DFT results

Formula	Symmetry	Case	Method	Calculated smallest direct gap [eV]	measured
MgBa$_{2}$B$_{2}$S$_{6}$(100)	No. 12	14.9 Å film	HISS+SOC	3.034	-
Ga$_{2}$GeTe(110)	No. 122	12.6 Å film	HSE06	1.305	-
strontium telluride(10$\bar{1}$0)	No. 194	11.9 Å film	r²SCAN	2.254	bulk SrTe (Fm-3m): smallest direct gap = 3.6 eV (optical spectroscopy)
MoWS$_{2}$Te$_{2}$	No. 6	-	GW (G0W0 from r2SCAN)	1.403	-
TiCu3O4	Cm	(010) surface, 5.9 Å film	HISS	0.152	-
Al$_{2}$InNAs$_{2}$	-	(11$\bar{2}$0)-oriented film, about 8 Å thick (on the ordered crystal's own axes), with Sb for the outermost As	HISS	2.007	-
KBaSb	F-43m	(110) surface, 11.5 Å film	HSE06	1.436	-
Zn$_{3}$Mg$_{2}$STe$_{4}$	No. 160	-	HSE06	2.117	-
BiAsSe(110)	No. 62	7.0 Å film	HSE06	0.737	-
Tl$_{2}$YNaCl$_{6}$	No. 148	-	SOGGA	4.157	-
Rb2CdF4	I4/mmm	(001) surface, 6.9 Å film	sX-LDA	6.859	-
SrYAuSe3	-	(010) film, about 8 Å thick (on the ordered crystal's own axes)	HISS+SOC	2.983	-
RbCl$_{2}$F(010)	No. 8	11.5 Å film	HISS	5.199	-
BiLuSr$_{2}$O$_{6}$(010)	No. 14	11.9 Å film	HSE12s+SOC	2.700	-
HfSbTe	Immm	(100) surface, 3.8 Å film	HSEsol	0.583	-
Si$_{2}$CGe(100)	No. 42	5.2 Å film	r²SCAN	0.426	-